At the TM level, aluminum niobate in Cmmm (under biaxial strain of -1% in the (100) plane) shows a volume per atom of 10.2 Å3/atom.
According to r²SCAN, rhombohedral aluminum carbide in R-3m (shear strain of +3.38% between the [1-100] and [0001] directions) (remark: without LO-TO splitting) has a highest phonon wavenumber at q = 0 (without LO–TO splitting) of 883 cm⁻¹. Measurements on Al4C3 (R-3m) find a highest zone-centre phonon of 864 cm⁻¹ (the highest of six Raman-active modes, at room temperature, by Raman spectroscopy, on a powder).
According to vdW-DF3-opt1, TiV3 in P4/mmm has a volume per atom of 13.8 Å3/atom.
According to GGA-PBEsol, TlAgSe in P4/nmm (remark: without LO-TO splitting) has a highest phonon wavenumber at q = 0 (without LO–TO splitting) of 145 cm⁻¹.
According to r²SCAN, NaYO2 in P63/mmc (+1% uniaxial strain along [11-20]) has a volume per atom of 14.1 Å3/atom. In the lab, unstrained NaYO2 (C2/c) shows a volume of 13.62 Å³/atom (diffraction).
At the GGA-PBEsol level, Ba2RuInO6 in Fm-3m (remark: not the ground state) shows a total magnetic moment per atom of 0.30 μB/atom.
At the HSE level, SrYAl4 in F-43m shows a theoretical band gap E_g of 0.00 eV.
According to mTASK, Sr6SnO8 in Fm-3m has an electron effective mass of 0.51 mₑ.
At the GGA-PBEsol level, Ta3Nb2Ag in P4/mmm (remark: without LO-TO splitting) shows a highest phonon wavenumber at q = 0 (without LO–TO splitting) of 219 cm⁻¹.
At the GGA-PBEsol level, HfZr3Sn2N2 in P3m1 shows a mean density of states in a window of roughly ±0.2 eV centred on E_F of 0.413 states/eV per atom, a Voigt–Reuss–Hill shear modulus of 78.77 GPa, an E_Hill of 201.9 GPa, an elastic constant C11 of 237.2 GPa, an elastic constant C12 of 101.1 GPa and an elastic constant C13 of 111.7 GPa.
According to r²SCAN, zinc sulfide in P3m1 (under biaxial strain of +0.8% in the (0001) plane) (remark: without LO-TO splitting) has a highest phonon wavenumber at q = 0 (without LO–TO splitting) of 339 cm⁻¹. Experiment gives unstrained ZnS (F-43m) a highest zone-centre phonon of 277 cm⁻¹ (Raman scattering at room temperature).
According to r2SCAN+SOC, CaAu2AgZn2 in P-3m1 (under biaxial strain of -3% in the (0001) plane, other dimensions fixed) has a theoretical band gap E_g of 0.00 eV.
At the PET-MAD-S 1.6 (machine-learned potential) level, BaPb2F6 in Immm shows an enthalpy of formation of -3.13 eV/atom.
At the HISS+SOC level, ZnAu2Al in P4/mmm (fixed MgAu2Al cell) shows a theoretical band gap E_g of 0.00 eV.
According to GGA-PBEsol, CaFeMnP2 in I-4m2 has a mean density of states in a window of roughly ±0.2 eV centred on E_F of 0.899 states/eV per atom, a Voigt–Reuss–Hill shear modulus of 85.59 GPa, an E_Hill of 201.3 GPa, an elastic constant C11 of 269.0 GPa, an elastic constant C12 of 68.58 GPa and an elastic constant C13 of 55.44 GPa.
At the r²SCAN level, ZrAg2In4 in P4/mmm shows a volume per atom of 22.0 Å3/atom.
At the GGA-PBEsol level, BaSrLaTaO6 in Cm shows a highest phonon frequency at q = 0 for the cell used in the calculation of 766.8 cm⁻¹.
At the r2SCAN+rVV10 level, HfZrPtTe6 in Cm shows a crystal density of 7.653 g/cc, an avg. NN distance r_NN of 2.759 angstrom, a length of lattice vector a of 15.38 angstrom, a cell parameter along the b axis of 3.986 angstrom, a length of lattice vector c of 9.165 angstrom and a ∠(a, c) of the conventional cell of 108.1 degrees.
According to PET-OMAD-S (machine-learned potential), rutile germanium dioxide in P4_2/mnm has an elastic constant C44 of 145.6 GPa, a ν_VRH of 0.262, a polycrystalline P-wave velocity of 8.061 km s⁻¹, a S-wave velocity of the polycrystalline material of 4.577 km s⁻¹ and a Debye temperature from elastic wave velocities of 717.5 K. In the lab, it shows a C44 of 161.5 GPa (rutile structure, 298 K), a Poisson's ratio of 0.26 (tetragonal), a longitudinal speed of sound of 8.56 km/s (rutile, 293 K, Hill average of single-crystal elastic constants, ultrasonic pulse), a transverse speed of sound of 4.85 km/s (rutile, polycrystal) and a Debye temperature of 773.3 K (rutile, 293 K, from elastic constants, Hill average of single-crystal elastic constants, ultrasonic pulse).
At the r2SCAN+rVV10 level, Sn2Ge3SeTe4 in R3m (under biaxial strain of -2.4% in the (11-20) plane) shows a softest optical mode frequency at q = 0 (negative if unstable) of 31.78 cm⁻¹.
According to PET-OMat-S (machine-learned potential), AgBa2Br5 in C2/c has a softest optical mode frequency at q = 0 (negative if unstable) of 14.64 cm⁻¹.
At the GGA-PBEsol level, CsZn2GaSe4 in I222 (remark: without LO-TO splitting) shows a highest phonon wavenumber at q = 0 (without LO–TO splitting) of 335 cm⁻¹.
According to PET-OMat-S (machine-learned potential), magnesium hafnate in R-3 (remark: without LO-TO splitting) has a highest phonon wavenumber at q = 0 (without LO–TO splitting) of 648 cm⁻¹.
At the HISS level, TiAgAl6 in P4/mmm (fixed TiCuAl6 cell) shows a theoretical band gap E_g of 0.00 eV.
According to rVV10+SOC, NiPt4 in C2/m has a mean density of states in a window of roughly ±0.4 eV centred on E_F of 1.376 states/eV per atom, a highest spin magnetic moment among all atomic sites of 0.683 μB and a maximum absolute site-resolved orbital moment m_orb of 0.059 μB.
At the GGA-PBEsol level, PbSi5C6 in Pmm2 (remark: doubtful) shows an electron effective mass of 0.29 mₑ.
At the LDA+SOC level, Cs4Sr4P2BiAs in I4mm (remark: doubtful: it includes the strain energy of another functional's geometry) shows an alloy formation enthalpy from the P4mm parent compounds Cs2Sr2PAs and Cs2Sr2PBi of 3.448 meV/atom.
At the r2SCAN+rVV10 level, InB4PAs4 in I-4 shows an enthalpy of formation of -0.02 eV/atom.
At the HSE level, ordered Mg0.75Zn0.25Se in I-42m shows a theoretical band gap E_g of 3.29 eV.
According to PET-MAD-S 1.6 (machine-learned potential), boron suboxide in R-3m (P = 2 GPa) has a volume per atom of 7.2 Å3/atom. As measured, B6O (R-3m) at ambient pressure has a volume of 7.37 Å³/atom (diffraction).
According to r²SCAN, YSc5WO12 in P1 (under biaxial strain of -1% in the (001) plane) (remark: without LO-TO splitting) has a highest phonon wavenumber at q = 0 (without LO–TO splitting) of 842 cm⁻¹.
At the r²SCAN level, A15 Cr3Pt in Pm-3n (P = 3 GPa) shows a softest optical mode frequency at q = 0 (negative if unstable) of 83.38 cm⁻¹.